r²SCAN0 predicts that H2KO3PS (space group Cm, #8) has a formation enthalpy of -1.7 eV atom⁻¹.

r²SCAN+U predicts that K2W4O13 (space group Fmm2) has a V/N of 13 Å³ per atom.

r2SCAN meta-GGA gives IrSbSi (space group Pmn21, #31) a net magnetic moment μ of 0.0 μB/atom.

DFT-LDA gives gamma-MnO2 (space group C2/m, #12) (compare: elements) a DFT-LDA atomic volume of 9.11 Å³ per atom, an energy of formation ΔEf (DFT-LDA) of -1.923 eV atom⁻¹ and a LDA max. site moment of 2.15 μ_B. When it is measured, the volume is 9.73 Å³/atom (diffraction). When MnO2 (amorphous) is measured, the formation enthalpy is -502.5 kJ/mol (298 K, precipitate).

r2SCAN meta-GGA gives double perovskite O6RuSr2Y a formation enthalpy of -2.7 eV atom⁻¹.

r2SCAN meta-GGA gives Ba2O6TaTl (space group Fm-3m, #225) a ΔE for O2 release of 3.02 eV per molecule and a mass loss as O2 in the first decomposition step of 2.1 %.

r2SCAN meta-GGA gives LiEuSb (space group Pnma) a max. atomic moment of 6.90 μ_B, a saturation magnetic polarisation Js of 1.04 T, a magnitude of the spin polarisation P at the Fermi energy of 100 % and an energy advantage of parallel spin alignment over the best alternative arrangement of 11 meV per magnetic atom.

r2SCAN meta-GGA gives SrCuF4 (space group Cmc21) a formation enthalpy of -3.0 eV atom⁻¹.

r2SCAN meta-GGA predicts that HLu2NbO6 (space group P-1, #2) (spin polarization neglected) has a mass per unit volume of 8.03 g cm⁻³.

HSE06 hybrid DFT gives BeBr2Li2Te (space group P63mc, #186) a calculated VBM–CBM gap of 4.0 eV.

DFT (PBE) predicts that Cs2O4S (space group P-3m1, #164) has a net magnetic moment μ of 0.0 μB/atom.

r2SCAN meta-GGA gives AsCuFeO5 (space group Pnnm, #58) a mass per unit volume of 4.28 g cm⁻³, an energy relative to competing phases of -13 meV/atom and a cohesive energy (E_coh) of 4.52 eV atom⁻¹.

DFT (PBE) gives Na2O6SbTa (space group Fm-3m, #225) a modulus of elasticity in shear of 108 GPa and a Young's modulus E of 268 GPa.

r²SCAN+U+rVV10 predicts that Cl8FeTa (space group Cmcm, #63) has a net magnetic moment μ of 0.0 μB/atom.

DFT (PBE) predicts that Cs2HgSe (space group Fm-3m) has a V/N of 42 Å³ per atom.

r²SCAN+U gives Cr2FO3 (space group Cmcm, #63) a max. atomic moment of 2.24 μ_B, a saturation magnetic polarisation Js of 0.97 T, a magnitude of the spin polarisation P at the Fermi energy of 100 % and an energy advantage of parallel spin alignment over the best alternative arrangement of 34 meV per magnetic atom.

r²SCAN+U gives CsCuF6Ni (space group Imma, #74) a formation enthalpy of -2.3 eV atom⁻¹.

r2SCAN meta-GGA gives Mg2Ni3Sn (space group P-3m1) a formation enthalpy of -0.2 eV atom⁻¹.

r2SCAN meta-GGA gives Ge6Mn6Ti (space group Cmm2, #35) a mass per unit volume of 7.04 g cm⁻³, an energy relative to competing phases of 105 meV/atom, a cohesive energy (E_coh) of 3.79 eV atom⁻¹ and a N(EF) of 0.48 per eV per atom.

r2SCAN meta-GGA gives CuF6Na4 (space group P-1, #2) (remark: the magnetic order is undecided) a net magnetic moment μ of 0.1 μB/atom.

r²SCAN+U gives F4Mo (space group Cmmm, #65) an energy of antiparallel relative to parallel spins with identical cell and atomic positions of -28.9 meV per magnetic atom, a change in E_AFM − EFM per 1% volume expansion of 0.90 meV per magnetic atom, an excess volume ΔV/V of the FM configuration over the antiparallel configuration of 0.20 %, a moment magnitude with parallel spin alignment relative to that with antiparallel alignment of 1.00, a relative decrease in the AFM stabilization energy for a 1% volume expansion of 3.1 % and a stabilisation energy of antiparallel over parallel spin order on the same fixed structure of 29 meV per magnetic atom.

HSE06 hybrid DFT gives B2BaHfO6 (space group R-3c, #167) a calculated minimum direct energy gap of 6.59 eV.

r²SCAN+U gives CoLi2NiO4 (space group P-1, #2) a V/N of 8 Å³ per atom.

r²SCAN+rVV10 predicts that Br6K2Ta (space group I4/mmm, #139) has a max. atomic moment of 0.59 μ_B, a saturation magnetic polarisation Js of 0.00 T and an energy advantage of parallel spin alignment over the best alternative arrangement of -8.5 meV per magnetic atom.